First-principles data

formula & space group & system & method & remark & result & experiment \\
\hline
trinickel tellurate & R3 & - & r2SCAN+U & - & maximum magnetic moment on an individual atom 1.70 μ_B; μ_0M_s 0.00 T; energy of the lowest non-ferromagnetic order relative to the ferromagnetic state -11 meV per magnetic atom & ordered moment 1.93 μB (for Ni, taken as equal on the three Ni sites, at 1.5 K, by neutron diffraction, on a powder) \\
L12 Ga$_{3}$Sc & Pm$\bar{3}$m & hydrogen interstitial defect & BEEF-vdW & - & interstitial hydrogen binding energy -0.97 eV; ΔV on adding one H atom 5.4 Å^3; Δμ$_{tot}$ of the cell upon incorporation of a single H atom 0.00 μ_B & - \\
TlCa2Mo2ReO12 & C2/c & - & r2SCAN & - & net magnetization 0.00 μ_B/atom & - \\
rubidium iodide & Cmcm & - & TDDFT on the F centre (PBE0, in an embedded cluster) & - & TDDFT mean energy of the F-centre absorption band 1.93 eV; position of the lowest-energy component of the F-center band from time-dependent DFT 1.84 eV; F-centre absorption band splitting by time-dependent density functional theory 0.16 eV & - \\
rubidium vanadium oxide RbVO$_{2}$ & R$\bar{3}$m & - & r2SCAN & - & average surface energy of the equilibrium crystal shape 0.27 J/m²; area fraction of the dominant facet family in the Wulff shape 72 %; flatness of the equilibrium crystal shape 1.46; Wulff shape elongation 1; Wulff shape sphericity Ψ 0.83; formation energy of a 5 nm nanoparticle -2.118 eV/atom & - \\
HfNi2Si2 & I4/mmm & - & r2SCAN & - & E$_{form}$ -0.77 eV/atom & - \\
PrCoSi & P4/nmm & - & r2SCAN & - & volumetric mass density 6.49 g/cm^3; energy relative to competing phases -64 meV/atom; electronic density of states at the Fermi level N(E$_{F}$) 0.31 per eV per atom & - \\
zirconium gallium bismuth nitride Zr$_{3}$GaBiN$_{2}$ & P2$_{1}$/m & - & r2SCAN & - & volumetric mass density 8.23 g/cm^3; energy relative to competing phases 147 meV/atom; atomisation energy per atom 5.72 eV/atom; electronic density of states at the Fermi level N(E$_{F}$) 0.36 per eV per atom & - \\
lanthanum nickel oxide La$_{4}$Ni$_{3}$O$_{12}$ & C2/m & - & HSE06 & - & theoretical energy band gap 1.87 eV & - \\
magnesium aluminum oxide Mg$_{3}$Al$_{14}$O$_{24}$ & Cm & - & HSE06 & - & theoretical energy band gap 6.44 eV & - \\
ordered SnTe$_{0.5}$Se$_{0.5}$ & Pmc2$_{1}$ & - & HSE06 & - & theoretical smallest direct band-gap energy E$_{g}$,dir 1.12 eV & - \\
LaCo3Ga4 & P4/mmm & (112) surface & r2SCAN & - & surface energy σ 1.27 J/m² & - \\
intermetallic Sc$_{2}$RuAl & Fm$\bar{3}$m & - & r2SCAN & - & E$_{form}$ -0.56 eV/atom & - \\
Al2Cr3N6 & P6322 & - & r2SCAN & - & E$_{form}$ -0.81 eV/atom & - \\
CdSHBr (10$\bar{1}$2) & P6$_{3}$mc & - & r2SCAN+rVV10 & perhaps lowered by a distortion & surface energy σ 0.31 J/m² & - \\
Ti$_{2}$CN & P4/mmm & - & r2SCAN & - & volumetric mass density 5.17 g/cm^3; energy relative to competing phases 6 meV/atom; atomisation energy per atom 6.94 eV/atom; electronic density of states at the Fermi level N(E$_{F}$) 0.31 per eV per atom & - \\
lithium lanthanum nitride Li$_{3}$LaN$_{2}$ & Ia$\bar{3}$ & - & r2SCAN & - & shear modulus 30 GPa; Young's modulus 79 GPa & - \\
vanadium gold carbide V$_{3}$AuC$_{2}$ & R$\bar{3}$m & - & r2SCAN & - & volume 11.3 Å^3/atom & - \\
yttrium gallium oxide Y$_{3}$GaO$_{6}$ & Cmc2$_{1}$ & oxygen vacancy & the study of a defect (r2SCAN, against HSE06's band edges) & - & defect formation enthalpy at mid-gap E$_{F}$ under the growth conditions most favourable to the defect 0.94 eV & - \\
thorium hafnium oxide ThHfO$_{4}$ & C2/c & - & r2SCAN & - & net magnetization 0.00 μ_B/atom & - \\
BePtBr6 & Ibam & - & HSE06 & - & theoretical energy band gap 2.05 eV & - \\
beta-K2SO4-type dibarium silicate & - & - & r2SCAN & - & shear modulus 37.6 GPa; Young's modulus 97.6 GPa & - \\
RaThSbS & P4/nmm & - & r2SCAN+rVV10 & - & shear modulus 30 GPa; Young's modulus 77 GPa & - \\
LuAP (lutetium orthoaluminate) & - & - & PBEsol & - & volumetric mass density 8.39 g/cm^3; energy relative to competing phases -9 meV/atom & density 8.3 g/cm³ (perovskite, single crystal, Ce-activated) \\
yttrium iron oxide YFe$_{2}$O$_{5}$ & Pmmn & - & r2SCAN+U & - & theoretical smallest direct band-gap energy E$_{g}$,dir 0.12 eV & - \\
TbRu2P2 & I4/mmm & - & r2SCAN & - & shear modulus 108 GPa; Young's modulus 269 GPa & - \\
RbCdSF & P63mc & - & r2SCAN+rVV10 & - & bulk modulus B$_{0}$ 37 GPa & - \\
Ta$_{3}$O$_{7}$Br & Cmcm & - & r2SCAN & - & net magnetization 0.00 μ_B/atom & - \\
uranium zirconium nitride U$_{2}$ZrN$_{3}$ & P$\bar{3}$m1 & - & r2SCAN & - & E$_{form}$ -1.69 eV/atom & - \\
Ta$_{7}$Li$_{4}$PoO$_{22}$ & R$\bar{3}$ & - & r2SCAN & - & volume 12.3 Å^3/atom & - \\
Ba2Sr2MgCdMo2O12 & R-3 & (0001) surface & r2SCAN+rVV10 & - & surface energy σ 1.30 J/m² & - \\
cubic barium metatitanate & - & - & HSE06 & - & theoretical smallest direct band-gap energy E$_{g}$,dir 3.30 eV; theoretical E$_{g}$ (with SOC) 3.20 eV & band gap 3.41 eV (thermal gap from high-temperature equilibrium conductivity (above 600 C), conductivity minimum vs PO2) \\